Simulation summary

At the DFT (PBEsol) level, pyrite-type osmium ditelluride shows an atomic volume of 22 Å^3/atom. In the lab, OsTe2 (Pa-3) shows a volume of 21.81 Å³/atom (diffraction). At the PBE+D3 level, half-Heusler MnPtSn (F-43m) shows an atomic volume of 19 Å^3/atom. When it is measured, the volume is 20.48 Å³/atom (diffraction). At the vdW-DF3-opt2 level, CuAu-I-type platinum manganese shows an atomic volume of 14 Å^3/atom. When it is measured, the volume is 14.66 Å³/atom (diffraction). According to revPBE+D3, EuMg2Sb2 (No. 164) has an atomic volume of 28 Å^3/atom. Experiment gives EuMg2Sb2 (P-3m1) a volume of 29.49 Å³/atom (diffraction). At the rev-vdW-DF2 level, CsCl-type thallium monochloride shows an atomic volume of 28 Å^3/atom. In the lab, it shows a volume of 29.68 Å³/atom (diffraction). According to revPBE, AuI (P42/ncm) (remark: it relaxed far from the starting structure) has an atomic volume of 64 Å^3/atom. In experiments on it, the volume is 32.48 Å³/atom (diffraction). According to LAK, B11 ZrAg (P4/nmm) has an atomic volume of 21 Å^3/atom. As measured, it has a volume of 19.85 Å³/atom (diffraction). According to PBE+D3, Tm2CdS4 (Fd-3m) has an atomic volume of 24 Å^3/atom. According to r2SCAN+D4, hcp Ho (P63/mmc) has an atomic volume of 31 Å^3/atom. When it is measured, the volume is 31.12 Å³/atom (diffraction). According to optB86b-vdW, ZnWO4 (P2/c) has an atomic volume of 11 Å^3/atom. As measured, it has a volume of 11.03 Å³/atom (diffraction). At the vdW-DF2 level, marcasite-type osmium diphosphide shows an atomic volume of 16 Å^3/atom. Experiment gives OsP2 (Pnnm) a volume of 14.45 Å³/atom (120 K, diffraction). At the MACE-MPA-0 (a learned potential that was trained on PBE), at its own relaxed structure and not DFT's level, B20 PtAl (P213) shows an atomic volume of 15 Å^3/atom.